trigonal Sc2PdB3C3Bi in P3
functional: r2SCAN meta-GGA
bulk elastic modulus: 119 GPa

cubic Y8CP6 in Fm-3m
functional: r2SCAN meta-GGA
shear modulus: 59 GPa
modulus of elasticity: 143 GPa

hexagonal rhenium triboride (ReB3) in P-6m2, gap: HSE06, wavelength: 193, period: 100, width: 30, height: 225
functional: r2SCAN, with independent particles
optical constant n of the film at a wavelength of 193 nm: 2.26
Im(ñ) of the film at 193 nm: 1.67

orthorhombic Sn3SeS2 in Pnma, temperature: 900, bands: hse06, carriers: electrons, doping: 19
functional: phonons at Γ and the response to a field (r2SCAN+rVV10)
zero-frequency dielectric constant ε(0) given to AMSET: 28.6
effective polar optical phonon energy ħω_po: 28 meV

cubic MgCo in Fd-3m, (331) surface plane
functional: r2SCAN meta-GGA
surface energy γ: 1.36 J/m²

defect chalcopyrite HgAl2Te4, (101) surface plane
functional: r2SCAN meta-GGA
surface energy γ: 0.34 J/m²

Ta2MoTcNi2B4 in Pmm2
functional: r2SCAN meta-GGA
formation energy from the elements: -0.64 eV/atom

tetragonal TlAlTe2 in I4/mcm
functional: G0W0 from r2SCAN (with r2SCAN's spin-orbit coupling added)
theoretical G0W0+SOC direct band gap: 1.22 eV
theoretical G₀W₀+SOC gap difference E_g(direct) − E_g(fundamental): 0.00 eV

orthorhombic bismuth oxysulfide (Bi2O2S) in Pnnm
functional: r2SCAN+rVV10
bulk elastic modulus: 67 GPa

cubic BeAl2Se4 in Fd-3m
functional: r2SCAN meta-GGA
blueshift of the highest-frequency Raman-active mode under 1% linear compression: 27.6 cm^-1

tetragonal ScMnPd2 in P4/mmm, (101) surface plane
functional: r2SCAN meta-GGA
WF: 3.95 eV

monoclinic Na7BiMg2HgTeO12 in P2
functional: first-order quasi-harmonic phonons in HSE06 (with r2SCAN's k-mesh correction)
V(300 K) from first-order QHA with HSE06: 12.32 Å³/atom
fraction of the positive contribution to thermal expansion canceled by modes with negative Grüneisen parameters at room temperature (HSE06): 0.00 %

hexagonal PtBe4Al in P-6m2
functional: phonons alone in r2SCAN, at 300 K
mean free path of conduction electrons at room temperature with the r2SCAN meta-GGA: 11.5 nm

Ni2SiO6 in P-31m
functional: r2SCAN meta-GGA
net spin moment: 0.00 μB/atom

YMoO3 in Pnma, double counting: following, bands: r2scan, kelvin: 600, wavelength: 633
functional: r2SCAN+DMFT at 600 K with no U on the anions, paramagnetic, at long wavelengths
DMFT refractive index n in the long-wavelength limit: 2.63

monoclinic Cu11Zn3GeS15 in Cm
functional: r2SCAN meta-GGA
width of the transparency window above the lowest plasmon: 0.20 eV
C*: 37
CIELAB red–green component: 37
b*: -5
lowest principal plasma energy: 1.99 eV
solar-weighted absorptance of a planar surface: 47 %

orthorhombic MgBe2O3 in Imm2, (100) surface plane
functional: r2SCAN meta-GGA
surface energy γ: 1.15 J/m²

monoclinic strontium bromate (Sr(BrO3)2) in P2_1
functional: r2SCAN meta-GGA
ρ: 3.76 g/cm3
energy above the convex hull of competing phases: 123 meV/atom
cohesion energy: 3.09 eV/atom

trigonal Li3TlF6 in P31c
functional: HSE06 hybrid DFT
theoretical direct gap E_g^dir: 5.21 eV

InAlF4 in Ima2
functional: PBE0
theoretical energy band gap: 3.77 eV

tetragonal Nb5CoAl2 in I4/mcm
functional: DFT (PBEsol)
formation energy from the elements: -0.20 eV/atom

monoclinic Cs3Al3OSe4S in P2_1/c
functional: r2SCAN meta-GGA
bulk elastic modulus: 21 GPa

orthorhombic Ga6GeAs4Te5 in Imm2
functional: r2SCAN meta-GGA
bulk elastic modulus: 44 GPa

trigonal Ho3N2 in P-3m1
functional: r2SCAN meta-GGA
intraband plasma energy at the r2SCAN level: 3.40 eV
electrical resistivity of a square nanowire 8 nm wide at room temperature (r2SCAN): 34.5 uOhm cm
phonon contribution to the electrical resistivity at 77 K (Ziman formula): 2.92 uOhm cm
electron transport lifetime τ_tr at room temperature (Drude model, r2SCAN): 16.8 fs
temperature coefficient of the phonon-limited resistivity at room temperature in r2SCAN: 0.413 % per K
ratio of the largest to the smallest principal resistivity calculated with r2SCAN: 6.00

zinc-blende BeS in F-43m
functional: r2SCAN meta-GGA
κ_L along a at room temperature (BTE, r2SCAN): 149.78 W m-1 K-1
b-axis κ_l at room temperature obtained by solving the BTE with the r²SCAN functional: 149.78 W m-1 K-1
κ_L along c at room temperature (r2SCAN-BTE): 149.78 W m-1 K-1
mean free path above which phonons carry half of the heat at room temperature (Boltzmann transport, r²SCAN): 153.5 nm
mean κ_lat at room temperature with no phonon–isotope scattering (r2SCAN phonon BTE): 162.37 W m-1 K-1
relative weight of four-phonon processes in the scattering of heat-conducting phonons at room temperature (r2SCAN Boltzmann transport): 5.2 %

Cs2MgGeTe4 in I-42m, (100) surface
functional: r2SCAN+rVV10
surface energy γ: 0.29 J/m²

cubic HfTaMoTc in F-43m, spin-orbit: if heavy
functional: the Boltzmann equation for a metal (r2SCAN, scaled by Ziman's formula, with PBEsol's spin-orbit correction)
phonon contribution to the resistivity at 77 K from Ziman's formula with the r2SCAN functional and any spin-orbit coupling (SOC) correction: 1.02 uOhm cm

rhombohedral zinc tantalate (ZnTa2O6) in R3
functional: HSEsol
theoretical direct gap E_g^dir: 5.00 eV
bandgap calculated with spin–orbit coupling (SOC): 4.80 eV
ρ: 8.13 g/cm3
energy above the convex hull of competing phases: 44 meV/atom
experiment: ZnTa2O6 (Pbcn): band gap = 4.36 eV

tetragonal UCoC2 in P4/nmm
functional: r2SCAN, quasi-harmonic to first order
average linear CTE at room temperature (r2SCAN): 9.8 ppm/K
mean linear CTE (300–1000 K, r2SCAN): 11.4 ppm/K
r2SCAN Grüneisen parameter γ at room temperature: 2.03
r2SCAN thermal pressure coefficient at room temperature: 6.02 MPa/K

tetragonal BaO2 in I4/mmm
functional: Meep, on r2SCAN with the gap of HSE06
193 nm extinction ratio as a wire-grid polarizer: 1.3 dB
pass-axis transmittance of the wire grid at 193 nm: 89 %

tetragonal HfTaW3C2 in I4mm
functional: r2SCAN meta-GGA
ρ: 16.12 g/cm3
energy above the convex hull of competing phases: 135 meV/atom
cohesion energy: 8.03 eV/atom
D(E_F): 0.52 per eV per atom

rhombohedral PtTe in R-3m
functional: r2SCAN+D4
cell volume per atom: 23.9 Å³/atom
experiment: volume = 22.65 Å³/atom (diffraction)